Computed values

| Crystal | Space group | System | Theory | Remark | Calculated energy gap [eV] | measured |
|---|---|---|---|---|---|---|
| orthorhombic Pd2Cd5Au | Cmmm, orthorhombic | - | LDA | - | 0.0 | - |
| rock salt bismuth monoselenide | - | - | HSE06 | - | 0.0 | - |
| tetragonal KAg2PSe4 | I-42m, tetragonal | - | PBEsol | - | 0.3 | - |
| rock salt strontium polonide | - | - | rSCAN | - | 1.9 | - |
| tetragonal ordered Cd0.8Zn0.2Te | I-4m2, tetragonal | - | LC-ωPBE | - | 6.2 | Cd0.8Zn0.2Te (alloy, F-43m): optical gap = 1.57 eV (300 K, transmission cut-on energy, optical transmission) |
| cubic NaLuRuH6 | F-43m, cubic | +4.5% [110]/[001] shear strain | HISS+SOC | - | 4.7 | - |
| tetragonal ZrPd2Zn | I4/mmm, tetragonal | - | HSE06 | - | 0.0 | - |
| orthorhombic TaVNi6 | Cmmm, orthorhombic | +1% uniaxial strain parallel to [100] | PBEsol | - | 0.0 | - |
| rhombohedral strontium zincate | R-3m, rhombohedral | +2% biaxial strain parallel to (10-10) | DD-RSH-CAM+SOC | - | 5.5 | SrZnO2 (Pnma): band gap = 3.95 eV (nanostructure, optical absorption edge) |
| CsInO2 | R-3m | - | HSE06 | - | 3.6 | - |
| monoclinic BaAg2TiF8 | P2/m, monoclinic | P = 8 GPa | HISS | - | 4.1 | - |
| monoclinic BSF | P21/m, monoclinic | - | HSE06+D3 | - | 4.1 | - |
| cubic VPd3 | Pm-3m, cubic | +0.75% uniaxial strain parallel to [111] | r2SCAN | not the ground state | 0.0 | - |
| tetragonal HfTiN2O | I4mm, tetragonal | - | HSE06 | - | 2.2 | - |
| trigonal NaAlS2 | P-3m1, trigonal | - | rSCAN | - | 3.2 | - |
| Al2Se2ClBr | Cm | on the lattice of Al2Te2ClBr | BLYP+D3 | - | 2.6 | - |
| orthorhombic LiTlInNbTe4 | I222, orthorhombic | - | LDA | - | 1.0 | - |
| tetragonal Rb2CdF2Br2 | I4/mmm, tetragonal | using the Rb2CdF2Cl2 cell parameters | HSE06 | - | 4.7 | - |
| LiCd2AlSe4 | I-4 | at 2 GPa | DD-r2SCANH | - | 3.4 | - |
| orthorhombic ordered Hg0.75Zn0.25Se0.25Te0.75 | Pmm2, orthorhombic | (001)-plane biaxial strain: +2.4%, cell clamped out of plane | HISS | - | 0.5 | - |
| tetragonal K2SbO3F | I4mm, tetragonal | - | HSE06 | - | 2.7 | - |
| hexagonal CsEuS2 | P63/mmc, hexagonal | - | HISS | doubtful | 2.2 | - |
| Ta2FeZn3 | R-3m | on the lattice of Zr2FeZn3 | r2SCAN | - | 0.0 | - |
| orthorhombic LiTiNO | Pmmn, orthorhombic | - | SCAN | - | 1.4 | - |